With r2SCAN+rVV10, we obtain for Sr3P (strontium phosphide) (R-3m, No. 166) a relative change in magnetic moment per unit volumetric strain, (dM/M)/(dV/V) of -0.39 and a B of 16.3 GPa.
Calculations on VMn3Ru4 intermetallic (Pmmm, No. 47) with r2SCAN yield a relative change in magnetic moment per unit volumetric strain, (dM/M)/(dV/V) of 0.89 and a B of 216 GPa.
Calculations on Ba8SrAu4 intermetallic (C2/m, No. 12) with r2SCAN yield a relative change in magnetic moment per unit volumetric strain, (dM/M)/(dV/V) of -3.15 and a B of 14.0 GPa.
With r2SCAN, we obtain for Pr2Tl (Pmmn) (remark: 4f moments left out) a relative change in magnetic moment per unit volumetric strain, (dM/M)/(dV/V) of 0.46 and a B of 47.2 GPa.
Calculations on FeCo6Pt intermetallic (C2/m, No. 12) with r2SCAN yield a relative change in magnetic moment per unit volumetric strain, (dM/M)/(dV/V) of 0.47 and a B of 200 GPa.
With r2SCAN, we obtain for ScVFe2 intermetallic (P4/mmm, No. 123) a relative change in magnetic moment per unit volumetric strain, (dM/M)/(dV/V) of 1.58 and a B of 94.0 GPa.
With r2SCAN, we obtain for FeRuIr2 intermetallic (P4/mmm, No. 123) a relative change in magnetic moment per unit volumetric strain, (dM/M)/(dV/V) of 0.89 and a B of 293 GPa.
Calculations on NbNiP8 (niobium nickel phosphide) (P-31c, No. 163) with r2SCAN yield a relative change in magnetic moment per unit volumetric strain, (dM/M)/(dV/V) of 9.72 and a B of 124 GPa.
Experiment gives Fe2Ni (alloy, Fm-3m) a bulk modulus of 101.6 GPa (298 K, adiabatic). With r2SCAN, we obtain for Fe2Ni intermetallic (Pnma, No. 62) a relative change in magnetic moment per unit volumetric strain, (dM/M)/(dV/V) of 0.49 and a B of 185 GPa.
With r2SCAN+U, we obtain for Ag3MnF6 (silver manganese fluoride) (P21/c, No. 14) a relative change in magnetic moment per unit volumetric strain, (dM/M)/(dV/V) of 0.02 and a B of 53.8 GPa.
Calculations on Mo2Co5Rh intermetallic (Amm2, No. 38) with r2SCAN yield a relative change in magnetic moment per unit volumetric strain, (dM/M)/(dV/V) of 2.38 and a B of 231 GPa.
With r2SCAN, we obtain for Fe7GaAl4 intermetallic (P-3m1, No. 164) a relative change in magnetic moment per unit volumetric strain, (dM/M)/(dV/V) of 0.92 and a B of 135 GPa.
With r2SCAN, we obtain for Mn3Al intermetallic (I4/mmm, No. 139) a relative change in magnetic moment per unit volumetric strain, (dM/M)/(dV/V) of 1.04 and a B of 99.4 GPa.
With r2SCAN, we obtain for GdCoGa5 (P4/mmm) a relative change in magnetic moment per unit volumetric strain, (dM/M)/(dV/V) of 0.06 and a B of 94.6 GPa.
Calculations on Co2GeNSr (Cmcm, No. 63) with r2SCAN yield a relative change in magnetic moment per unit volumetric strain, (dM/M)/(dV/V) of 2.05 and a B of 108 GPa.
With r2SCAN, we obtain for Y2Si (yttrium silicide) (C2/m, No. 12) a relative change in magnetic moment per unit volumetric strain, (dM/M)/(dV/V) of -0.32 and a B of 61.3 GPa.
Calculations on TiVSb (titanium vanadium antimonide) (Pmmn, No. 59) with r2SCAN yield a relative change in magnetic moment per unit volumetric strain, (dM/M)/(dV/V) of 3.78 and a B of 99.3 GPa.
With r2SCAN, we obtain for Zr2FeH5 (P4/ncc) a relative change in magnetic moment per unit volumetric strain, (dM/M)/(dV/V) of 2.00 and a B of 137 GPa.
Calculations on Cr2Co3Ir3 intermetallic (Pm, No. 6) with r2SCAN yield a relative change in magnetic moment per unit volumetric strain, (dM/M)/(dV/V) of 1.64 and a B of 212 GPa.
Calculations on L12 Fe3Ga with r2SCAN yield a relative change in magnetic moment per unit volumetric strain, (dM/M)/(dV/V) of 0.56 and a B of 173 GPa.
Calculations on CaInIrO6 (calcium indium iridium oxide) (P-31c, No. 163) with r2SCAN yield a relative change in magnetic moment per unit volumetric strain, (dM/M)/(dV/V) of 0.04 and a B of 82.2 GPa.
With r2SCAN, we obtain for Ba2LaIrO6 (R-3) a relative change in magnetic moment per unit volumetric strain, (dM/M)/(dV/V) of 0.09 and a B of 133 GPa.
With r2SCAN, we obtain for La12Mn5C15 (P-62m) a relative change in magnetic moment per unit volumetric strain, (dM/M)/(dV/V) of 2.37 and a B of 96.5 GPa.
With r2SCAN+U, we obtain for MgMnSnF6 (magnesium manganese tin fluoride) (P312, No. 149) a relative change in magnetic moment per unit volumetric strain, (dM/M)/(dV/V) of 0.00 and a B of 67.4 GPa.
With r2SCAN, we obtain for Fe5Pd6Pt (Immm) a relative change in magnetic moment per unit volumetric strain, (dM/M)/(dV/V) of 0.28 and a B of 185 GPa.
With r2SCAN+U, we obtain for NiMnAsO6 (P-31c) a relative change in magnetic moment per unit volumetric strain, (dM/M)/(dV/V) of 0.37 and a B of 164 GPa.
Calculations on HfPd5Al4 intermetallic (P4/mmm, No. 123) with r2SCAN yield a relative change in magnetic moment per unit volumetric strain, (dM/M)/(dV/V) of 3.02 and a B of 166 GPa.
Calculations on Ni2VSe4 (nickel vanadium selenide) (C2/m, No. 12) with r2SCAN yield a relative change in magnetic moment per unit volumetric strain, (dM/M)/(dV/V) of 1.22 and a B of 74.4 GPa.
Calculations on MnRhSe2 (manganese rhodium selenide) (Pmm2, No. 25) with r2SCAN+rVV10 yield a relative change in magnetic moment per unit volumetric strain, (dM/M)/(dV/V) of 0.31 and a B of 32.6 GPa.
With r2SCAN, we obtain for ScHf2In3 intermetallic (P4/mmm, No. 123) a relative change in magnetic moment per unit volumetric strain, (dM/M)/(dV/V) of 0.85 and a B of 94.0 GPa.
Calculations on CoRh2IrO8 (cobalt rhodium iridium oxide) (P2/m, No. 10) with r2SCAN+U yield a relative change in magnetic moment per unit volumetric strain, (dM/M)/(dV/V) of 10.6 and a B of 242 GPa.
With r2SCAN, we obtain for Cr2C (chromium carbide) (Pbcn, No. 60) a relative change in magnetic moment per unit volumetric strain, (dM/M)/(dV/V) of 2.53 and a B of 141 GPa.